Calculated properties

With r²SCAN+D3(BJ), we obtain for GaB7N8 [Imm2] an effective mass of electrons of 0.62 m_e.
With TPSS, we obtain for the Pt-Ni compound PtNi [R-3m] a density of states N(E) averaged over approximately E$_{F}$ ± 0.2 eV of 1.152 states/eV per atom, a mean Fermi speed of 3.805 10⁵ m/s, a spin polarisation in the vicinity of the Fermi level of -61.96 % and a highest spin moment of any atom of 0.798 μB. Experimentally, Ni0.5Pt0.5 (alloy, Fm-3m) has an ordered moment of 0.28 μB (for Ni, magnetic diffuse neutron scattering).
With PBEsol, we obtain for the barium zirconium tin oxide Ba$_{2}$ZrSnO$_{6}$ [P4/mmm] a static dielectric constant of 34.0.
Calculations on the barium calcium cadmium antimonide BaCaCd$_{4}$Sb$_{4}$ [P2/m] with LDA (remark: doubtful: it includes the strain energy of another functional's geometry) yield an E$_{form}$ of -0.46 eV atom⁻¹.
With PBEsol, we obtain for Al2PAs [P3m1] (+0.75% biaxial strain in the (0001) plane) a static dielectric constant of 11.1.
Calculations on L12 FeNi$_{3}$ [Pm-3m] with PBE yield a magnetic moment of 1.18 Bohr magnetons per atom. In the lab, it shows a saturation moment per atom of 1.183 μB (magnetic induction).
With PBE, we obtain for ordered Hf$_{0.5}$Zr$_{0.5}$ [R-3m] (remark: without LO-TO splitting) an ω$_{max}$(Γ) of 123 cm⁻¹.
Calculations on ordered Hf$_{0.25}$Zr$_{0.75}$N [Cmmm] (strained +1.12% in shear between [100] and [001]) with PET-OMat-S (machine-learned potential) yield a strain-induced change in total energy of 0.899 meV/atom and a shear stress of 2.120 GPa.
With SevenNet-l3i5 (machine-learned potential), we obtain for the niobium selenide Nb$_{2}$Se$_{5}$ [Cmmm] a mean atomic volume of 30.3 Å3/atom.
Calculations on In4Se3S [P3m1] (-1% biaxial strain in the (0001) plane) with PBE+D3(BJ) yield a calculated direct band gap of 0.578 eV.
With PET-MAD-S 1.6 (machine-learned potential), we obtain for HgSnPb2Te4 [P4/mmm] a bulk modulus B of 39 GPa.
Calculations on the Ti-Nb compound TiNb [Pm-3m] with PBE yield a density of states N(E) averaged over approximately E$_{F}$ ± 0.4 eV of 1.738 states/eV per atom.